Calculated properties

Zr₅CN₄ [C2/m] was studied in GGA-PBEsol, where its average DOS within approximately ±0.2 eV of the Fermi level equals 0.302 states/eV per atom.
intermetallic FeCo₂Pd [P4mm] was studied in PW91, where its average DOS within approximately ±0.2 eV of the Fermi level equals 0.855 states/eV per atom, its mean Fermi velocity ⟨vF⟩ equals 3.346 10⁵ m/s, its spin polarization near the Fermi level equals -63.90 % and its max. atomic spin moment ms equals 2.848 μB.
Within r²SCAN, ordered In₀.₅Ga₀.₅As [R3̄m] is found to have an average DOS within approximately ±0.2 eV of the Fermi level of 0.556 states/eV per atom and a mean Fermi velocity ⟨vF⟩ of 7.437 10⁵ m/s.
Within GGA-PBEsol, V₃GeN [Cmcm] (under an applied pressure of 5 GPa) is found to have an average DOS within approximately ±0.2 eV of the Fermi level of 0.734 states/eV per atom.
MnFe2 [Fmmm] was studied in GGA-PBEsol, where its average DOS within approximately ±0.2 eV of the Fermi level equals 1.184 states/eV per atom, its mean Fermi velocity ⟨vF⟩ equals 2.927 10⁵ m/s, its spin polarization near the Fermi level equals 48.41 % and its max. atomic spin moment ms equals 2.181 μB.
Within GGA-PBE, Sb₂GaP₂As [P3m1] is found to have an average DOS within approximately ±0.2 eV of the Fermi level of 0.199 states/eV per atom.
Within r²SCAN+rVV10, In2CrF4 [I4/mmm] is found to have an average DOS within approximately ±0.2 eV of the Fermi level of 0.389 states/eV per atom, a spin polarization near the Fermi level of 36.32 % and a max. atomic spin moment ms of 2.827 μB.
Within revPBE, PdPt3Ge2Si2 [Pm] is found to have an average DOS within approximately ±0.2 eV of the Fermi level of 0.282 states/eV per atom.
Within BLYP, barium yttrium manganese oxide (BaYMn₂O₅) [P4/mmm] (+2.4% [001] uniaxial strain) (remark: not the ground state) is found to have an average DOS within approximately ±0.2 eV of the Fermi level of 0.265 states/eV per atom, a spin polarization near the Fermi level of 20.70 % and a max. atomic spin moment ms of 3.639 μB. When unstrained BaYMn2O5 (P4/nmm) is measured, the ordered moment is 3.91 μB (for Mn, powder neutron diffraction).
ordered Hf₀.₂₅Zr₀.₇₅Si [Pm] (with the lattice vectors of HfTi₃Si₄) was studied in GGA-PBEsol, where its average DOS within approximately ±0.2 eV of the Fermi level equals 0.217 states/eV per atom.
Within PW91, lead niobium tin oxide (Pb₂NbSnO₆) [P4/mmm] is found to have an average DOS within approximately ±0.2 eV of the Fermi level of 0.343 states/eV per atom.
Within DFT-LDA, strontium nitride (Sr₂N) [R3̄m] is found to have an average DOS within approximately ±0.2 eV of the Fermi level of 0.327 states/eV per atom and a mean Fermi velocity ⟨vF⟩ of 4.608 10⁵ m/s.
Within PW91, L12 LuAl3 [Pm-3m] is found to have an average DOS within approximately ±0.2 eV of the Fermi level of 0.347 states/eV per atom.
intermetallic V₃Mn₃Sn₂ [Amm2] (-1.6% isotropic strain within the (001) plane) was studied in GGA-PBEsol, where its average DOS within approximately ±0.2 eV of the Fermi level equals 0.903 states/eV per atom, its spin polarization near the Fermi level equals 28.01 %, its max. atomic spin moment ms equals 1.422 μB, its strain energy equals 5.415 meV atom⁻¹ and its mean in-plane normal stress in the tension-positive convention equals -3.803 GPa.
Within LDA+U, Ti₂OTeCl₂ [Pmm2] is found to have an average DOS within approximately ±0.2 eV of the Fermi level of 0.572 states/eV per atom.
Within LAK, TaNbCN [P4/mmm] is found to have an average DOS within approximately ±0.2 eV of the Fermi level of 0.393 states/eV per atom and a mean Fermi velocity ⟨vF⟩ of 8.658 10⁵ m/s.